Computed values

CdAg2O4 (I41/a) by r2SCAN+U -> formation energy per atom -0.55 eV per atom
GaMn3Cr2 (P-3m1) by r²SCAN -> shear modulus 66 GPa, elastic modulus 159 GPa
Bi3AsTe6 (R3m) by r²SCAN -> electronic dielectric constant 29.28
TlSbP2S6 (P21) by strained cells' levels (r2SCAN, without spin-orbit coupling) -> deformation potential constant E_1 for electrons 0.6 eV
Fe4NaAs2 (R-3m) by r²SCAN -> K_0 62 GPa
In4NiCa (Cmcm), compare: mixture by RPBE -> RPBE equilibrium volume 24.12 Å³/atom, formation energy computed using the RPBE functional -0.272 eV per atom; vs experimental value: volume = 22.13 Å³/atom (diffraction)
CuAu-ordered AgInSe2 (P-4m2) by HSE -> formation energy per atom -0.54 eV per atom; vs experimental value: AgInSe2 (I-42d): formation enthalpy = -241.8 kJ/mol, or -0.6265 eV/atom
mercuric telluride (F-43m) by r2SCAN+rVV10 -> K_0 43 GPa; vs experimental value: bulk modulus = 44 GPa (zincblende)
Ti3InN (Pm-3m) by Meep, on r2SCAN -> wire-grid polarisation extinction ratio for 365 nm light 25.8 dB, TM transmittance of the wire-grid polarizer at 365 nm 66 %
Co8TaZr3(10-17) slab (R3m) by r²SCAN -> γ_surf 2.43 J/m²
Sn2SeS (Pmn21), temperature: 600, bands: hse06, carriers: holes, doping: 19 by perturbation theory (r2SCAN) -> ε_∞ (AMSET input) 13.8
Ga2NiCo (P4/mmm) by r²SCAN -> magnetic moment 0.22 μB per atom
GaLa3O6 (Cmc21) by r2SCAN+rVV10 -> piezoelectric d coefficient for hydrostatic loading 1.5 pC/N, lowest principal piezoelectric d coefficient (E ∥ polar axis) -0.5 pC/N, maximum shear-mode piezoelectric charge coefficient 5.3 pC/N, highest piezoelectric coupling k² for thickness-shear vibration 0.7 %
Pb6DyNa (P4/mmm) by r²SCAN -> formation energy per atom -0.28 eV per atom
Zr3Hf4N8 (C2/m) by isotropic Eliashberg theory in r2SCAN -> isotropic Eliashberg T_c 3.2 K
Ir3Ru (I4/mmm) by r²SCAN -> theoretical density 20.08 g/cm^3, E_hull (compound itself excluded from the hull) 1 meV per atom, cohesive energy E_c 6.93 eV per atom, density of states at the Fermi level 0.83 per eV per atom
V2HfO6 (Pbcn) by HSE -> volume per atom 10.2 Å³/atom
β-Si3N4 (P63/m) by HSE -> magnetic moment 0.00 μB per atom
SnSiTe3 (P21/c) by HSE -> calculated bandgap 1.53 eV
orthorhombic tin monoselenide (Pnma) by rev-vdW-DF2 -> volume per atom 27.2 Å³/atom; vs experimental value: SnSe (Fm-3m): volume = 27.27 Å³/atom (diffraction)
HfNi2 (I4/mmm) by r²SCAN -> magnetic moment 0.00 μB per atom
orthorhombic palladium monogermanide(1 0 1) slab by r2SCAN+rVV10 -> γ_surf 1.46 J/m²
V3KO7(1 0 -1) slab (C2/m) by r²SCAN -> γ_surf 0.47 J/m²
Zn5Ca (P6/mmm) by r²SCAN -> electron-phonon resistivity at 300 K 12.2 μΩ cm